Simulation summary

Within GW (G₀W₀@LDA), 2H-SiC (P6$_{3}$mc) (under uniaxial strain of -1% in the [1$\bar{1}$00] direction) is found to have a theoretical E$_{gap}$ of 3.12 eV. Measurements on unstrained SiC (2H, P63mc) find a band gap of 3.2 eV. L12 Pt3Zn (Pm-3m) was studied in PBE, where its DOS near E$_{F}$ (about ±0.2 eV) equals 0.897 states/eV per atom. MnRu3 (P4/mmm) (on the lattice of MnNi3) was studied in r²SCAN, where its net spin moment equals 0.00 Bohr magnetons per atom. Within PET-MAD-S 1.6 (machine-learned potential), BBr4Na (Cmcm) (remark: without LO-TO splitting) is found to have an ω$_{max}$(Γ) of 597 cm-1. Within PBE, CoGa9Ni2Sm2 (Cmcm) (remark: 4f levels left out) is found to have a theoretical k-mesh bandgap (can be wider than the actual bandgap, values under 0.1 eV given as 0) of 0.00 eV. tetragonal NbPb$_{2}$LuO$_{6}$ (P4/mmm) was studied in PBEsol (remark: doubtful), where its hole effective mass m$_{h}$* harmonically averaged over directions equals 0.798 m_0. Within PBE+D3(BJ), rhombohedral NbS$_{2}$ (R3m) (P = 8 GPa) is found to have a volume of 16.6 Å^3/atom. rhombohedral CdY$_{2}$P$_{2}$Br$_{2}$ (R3m) (+0.75% biaxial strain parallel to (0001)) was studied in PET-MAD-S 1.6 (machine-learned potential), where its E$_{strain}$ equals 0.951 meV per atom and its average in-plane stress (σ$_{xx}$ + σ$_{yy}$)/2 (tensile > 0) equals 0.686 GPa. Within LDA, half-Heusler CoMnTe (remark: without LO-TO splitting) is found to have an ω$_{max}$(Γ) of 257 cm-1. Within PBEsol, Fe3Ni (Fm-3m) (at 12 GPa) is found to have a net spin moment of 2.05 Bohr magnetons per atom. Within GFN1-xTB (tight binding), In3AlN4 (P3m1) is found to have a compression modulus of 80 GPa. Within r²SCAN+D3(BJ), Janus SnSSe (P3m1) (+1.2% biaxial strain parallel to (0001)) is found to have a mean high-frequency relative permittivity of 9.163. hexagonal CoRb$_{3}$Cs$_{3}$O$_{4}$ (P6$_{3}$mc) was studied in PBE+U, where its net spin moment equals 0.00 Bohr magnetons per atom. SnSiO4 (Cmmm) (on the lattice of GeSiO4) was studied in PBEsol, where its avg. NN distance r$_{NN}$ equals 1.754 angstrom and its mean Sn-site bond distance (CN = 6) equals 1.949 angstrom. Within PBE0@PBE, LiNbO3-type SnZnO$_{3}$ (under uniaxial strain of -2% in the [11$\bar{2}$0] direction) is found to have a theoretical minimum direct band gap of 3.799 eV. Experimentally, unstrained SnZnO3 (R3c) has a band gap of 3.4 eV. Within r²SCAN, rhombohedral ordered Zr$_{0.2}$Ti$_{0.8}$N (R$\bar{3}$m) (remark: doubtful: it includes the strain energy of another functional's geometry) is found to have an E$_{form}$ of -1.91 eV per atom. Within PBEsol, trigonal ordered In$_{0.5}$Ga$_{0.5}$N (P3m1) is found to have a cell parameter a of 3.354 angstrom, a unit cell dimension c of 5.501 angstrom, a ρ of 6.586 g/cc and an avg. NN distance r$_{NN}$ of 1.993 angstrom. orthorhombic SiO$_{2}$ (C222$_{1}$) (-1.5% biaxial strain parallel to (100)) was studied in r²SCAN, where its cell parameter a equals 4.906 angstrom, its lattice constant b equals 8.711 angstrom, its unit cell dimension c equals 8.081 angstrom, its ρ equals 2.311 g/cc, its avg. NN distance r$_{NN}$ equals 1.606 angstrom and its min. Si–1NN distance equals 1.599 angstrom. Experimentally, SiO2 (C2221) has a = 5.034, b = 8.755, c = 8.212 Å (diffraction, on the paper's own axes). Experimentally, unstrained SiO2 (α-tridymite, C2221) has a density of 2.26 g/cm³. Within PBE, 15R-ZnS ((0001) biaxial strain, ε$_{∥}$ = -3%, ε$_{⊥}$ = 0) is found to have an avg. NN distance r$_{NN}$ of 2.308 angstrom, a min. Zn–1NN distance of 2.308 angstrom and a distance from Zn to its farthest first-shell neighbor of 2.324 angstrom. Within PBEsol, TiFe (Pm-3m) (remark: without LO-TO splitting) is found to have an ω$_{max}$(Γ) of 251 cm-1. rhombohedral PbBe$_{3}$S$_{2}$Se$_{2}$ (R3m) was studied in PBEsol, where its ρ equals 4.999 g/cc, its avg. NN distance r$_{NN}$ equals 2.243 angstrom, its cell parameter a equals 3.582 angstrom, its unit cell dimension c equals 40.92 angstrom and its mean Pb-site bond distance (CN = 4) equals 2.897 angstrom. tetragonal BScN$_{2}$ (P$\bar{4}$m2) was studied in PBEsol, where its volume equals 9.5 Å^3/atom. Within PBE, cubic MnLi$_{6}$Cl$_{8}$ (Fm$\bar{3}$m) is found to have a ρ of 2.271 g/cc, an avg. NN distance r$_{NN}$ of 2.559 angstrom, a cell parameter a of 10.36 angstrom and a mean Mn-site bond distance (CN = 6) of 2.524 angstrom. Within PBE, orthorhombic Ga$_{4}$Co$_{4}$Tm$_{3}$ (Immm) is found to have a volume of 16.6 Å^3/atom. Within MACE-MPA-0 (machine-learned potential), orthorhombic BAlAsSb (Pmm2) (remark: doubtful: it relaxed to a cell whose proportions differ from the given one's by over 8%; without LO-TO splitting) is found to have an ω$_{max}$(Γ) of 414 cm-1. Within GFN1-xTB (tight binding), trigonal Al$_{2}$GaAs$_{3}$ (P3m1) is found to have a G$_{VRH}$ of 28.48 GPa and an E$_{VRH}$ of 74.32 GPa. monoclinic AlGaO$_{3}$ (C2/m) (-2% biaxial strain parallel to (001)) was studied in PBEsol, where its cell parameter a equals 11.87 angstrom, its lattice constant b equals 2.940 angstrom, its unit cell dimension c equals 5.792 angstrom, its ρ equals 4.891 g/cc, its avg. NN distance r$_{NN}$ equals 1.801 angstrom and its min. O–1NN distance equals 1.756 angstrom. Within PBEsol, monoclinic Al$_{5}$GaN$_{3}$P$_{3}$ (Cm) ((001) biaxial strain, ε$_{∥}$ = +1%, ε$_{⊥}$ = 0) is found to have a theoretical minimum direct band gap of 0.358 eV. Within GLLB-SC, a sheet of GeSb$_{2}$Te$_{4}$ is found to have a theoretical E$_{gap}$ of 1.32 eV. GaC (P63/mmc) was studied in WC, where its DOS near E$_{F}$ (about ±0.2 eV) equals 0.393 states/eV per atom. ZrTi3O8 (P2/m) (-1% biaxial strain in the (010) plane) was studied in GFN1-xTB (tight binding), where its E$_{strain}$ equals 1.870 meV per atom and its average in-plane stress (σ$_{xx}$ + σ$_{yy}$)/2 (tensile > 0) equals -3.089 GPa. Within MACE-MPA-0 (machine-learned potential), rhombohedral SnMgN$_{2}$ (R3m) is found to have a volume of 14.6 Å^3/atom.